DFT results

## M-YTaO₄ (space group C2/c)
optB86b-vdW results
calculated widest gap near the Fermi level: 4.134 eV
calculated gap between filled and empty levels: 4.134 eV
observed: band gap = 5.0 eV (transmittance)

## Sb₆S₄Se₂Te₃, neutral antisite sulfur on the selenium sublattice (3-fold site) in a sheet, 30-atom cell
HISS results
calculated widest gap near the Fermi level: 1.194 eV
calculated gap between filled and empty levels: 1.194 eV

## Cd₇ZnSe₅Te₃ (space group Pm)
r2SCAN+D3(BJ) results
calculated widest gap near the Fermi level: 0.950 eV
calculated gap between filled and empty levels: 0.950 eV

## NiNbO₄ (space group I4₁md), neutral niobium vacancy, 36-atom cell
LC-ωPBE results
calculated widest gap near the Fermi level: 6.271 eV
calculated gap between filled and empty levels: 6.271 eV
net spin moment of the cell: 7 μB
largest spin moment on one atom: 1.001 μB